Calculated properties

| crystal | space group | system | method | remark | result | experimental value |
|---|---|---|---|---|---|---|
| Ca2Ge | Pnma | - | DFT (PBE) | - | unit cell dimension a 7.665 Å; lattice parameter b 4.857 Å; unit-cell parameter c 9.072 Å | a = 7.734, b = 4.834, c = 9.069 Å (diffraction, on the paper's own axes) |
| sigma-phase Ta2Al | - | - | DFT (PBEsol) | - | unit cell dimension a 9.852 Å; unit-cell parameter c 5.162 Å | a = 9.828, c = 5.232 Å (Nb2Al type) |
| antifluorite Mg2Ge | Fm-3m | - | HSEsol | - | theoretical band gap 0.47 eV | band gap 0.54 eV (polycrystal) |
| calcite-type VBO3 | R-3c | - | rev-vdW-DF2 | - | V spin magnetic moment m_s 1.58 μ_B | - |
| tetragonal gadolinium dicarbide | - | - | HSE06+D3 | - | unit cell dimension a 3.673 Å; unit-cell parameter c 6.204 Å | a = 3.71, c = 6.275 Å (CaC2 type, tetragonal) |
| orthorhombic WTe2 (tungsten ditelluride) | No. 31 | - | revPBE | it relaxed far from the starting structure; the same as without the splitting, since it is a metal in revPBE | highest Γ phonon frequency (with NAC) 232 cm⁻¹ | - |
| tetragonal CdMoTeO6 (cadmium telluromolybdate) | No. 113 | r2SCAN+rVV10 optimized structure | G₀W₀@r2SCAN | - | theoretical band gap 4.98 eV | band gap 3.59 eV (tetragonal) |
| cubic cadmium selenide | No. 216 | - | revPBE | - | K_0 40 GPa | CdSe (wurtzite, P63mc): bulk modulus 53 GPa |
| livingstonite (HgSb4S8) | - | - | r2SCAN meta-GGA | - | theoretical band gap 1.50 eV | band gap 1.68 eV |
| orthorhombic ErSi (erbium monosilicide) | No. 63 | - | DFT (PBE) | - | unit cell dimension a 4.230 Å; lattice parameter b 10.439 Å; unit-cell parameter c 3.803 Å | a = 4.195, b = 10.353, c = 3.779 Å (diffraction, on the paper's own axes) |
| Heusler Ni2VSn | - | - | optB88-vdW | - | V spin magnetic moment m_s 1.09 μ_B | - |
| Zr2Co | I4/mcm | - | BEEF-vdW | - | unit cell dimension a 6.342 Å; unit-cell parameter c 5.532 Å | a = 6.366, c = 5.477 Å (tetragonal, X-ray diffraction) |
| rock salt yttrium nitride | - | - | DFT-LDA | - | formation energy per atom -2.06 eV per atom | formation enthalpy -71.5 kcal/mol (fcc, 298 K) |
| CeCu2Si2 | I4/mmm | - | vdW-DF3-opt2 | - | K_0 119 GPa | bulk modulus 110 GPa |
| NaCl-type sodium bromide | - | - | HSE06 hybrid DFT | - | unit cell dimension a 5.994 Å | a = 5.96 Å (rock-salt (B1), 298 K) |
| C15 SmRh2 | - | - | DFT (PBEsol) | - | unit cell dimension a 7.498 Å | a = 7.505 Å (diffraction) |
| zircon gadolinium vanadate | - | - | rev-vdW-DF2 | - | K_0 127 GPa | bulk modulus 114.6 GPa (powder, ultrasonic measurements) |
| Al2W3O12 | Pbcn | - | revPBE | - | orientation-averaged shear modulus G 39.6 GPa; tensile modulus (isotropic) 99.6 GPa; polycrystalline Poisson's ratio ν 0.258; elastic tensor component C11 100 GPa; elastic tensor component C12 32.7 GPa; elastic tensor component C13 37.1 GPa | - |
| orthorhombic PdSe2 | Pbca | - | r2SCAN-L | - | formation energy per atom -0.30 eV per atom | - |
| hexagonal Lu5Sn3 | No. 193 | - | r2SCAN meta-GGA | - | formation energy per atom -0.74 eV per atom | - |
| Tl4CdI6 | P4/mnc | - | vdW-DF3-opt2 | - | theoretical band gap 1.90 eV | band gap 2.8 eV (direct) |
| α-bismuth niobate | - | - | RPBE | - | unit cell dimension a 5.912 Å; lattice parameter b 11.936 Å; unit-cell parameter c 5.159 Å | a = 5.683, b = 11.717, c = 4.985 Å (diffraction, on the paper's own axes) |
| monoclinic Na7Co2O6 | No. 15 | - | DFT (PBEsol) | - | Co spin magnetic moment m_s 2.33 μ_B | - |
| hexagonal Re2C | No. 194 | - | RPBE | - | orientation-averaged shear modulus G 259 GPa; tensile modulus (isotropic) 636 GPa; polycrystalline Poisson's ratio ν 0.227; elastic tensor component C11 705 GPa; elastic tensor component C12 214 GPa; elastic tensor component C13 193 GPa | - |
| η′-Cu6Sn5 | - | - | rev-vdW-DF2 | - | formation energy per atom -0.03 eV per atom | formation enthalpy -77.4 kJ/mol (η', 298 K) |
| X2-yttrium orthosilicate | - | - | r2SCAN+rVV10 | - | theoretical lowest direct bandgap 5.45 eV | optical gap 6.69 eV (8 K) |
| hexagonal MnPtGa | - | - | r2SCAN0 | - | unit cell dimension a 4.349 Å; unit-cell parameter c 5.627 Å | a = 4.331, c = 5.574 Å (300 K, neutron powder diffraction) |
| Rb2Zn3(SeO3)4 | P21/c | - | BEEF-vdW | - | theoretical lowest direct bandgap 4.19 eV | - |
| K4Si23 clathrate | - | - | PBE0 | - | T_Debye 577 K | Debye temperature 577 K (type-I clathrate) |
| Ti2AlC MAX phase | P63/mmc | - | BEEF-vdW | - | P-wave velocity 8.55 km/s; transverse speed of sound 5.36 km/s; T_Debye 730 K | longitudinal speed of sound 8.59 km/s (polycrystal, resonant ultrasound spectroscopy), transverse speed of sound 5.298 km/s (polycrystal, ultrasonic speeds of sound), Debye temperature 732 K (polycrystal, from elastic constants, ultrasonic speeds of sound) |
| tetragonal LiYF4 (YLF) | No. 88 | - | r2SCAN meta-GGA | - | theoretical band gap 8.91 eV | band gap 10.0 eV (scheelite) |
| chalcocyanite (copper sulfate) | - | - | r2SCAN+D3 | - | unit cell dimension a 8.376 Å; lattice parameter b 6.619 Å; unit-cell parameter c 4.842 Å | a = 8.39, b = 6.69, c = 4.83 Å (diffraction, on the paper's own axes) |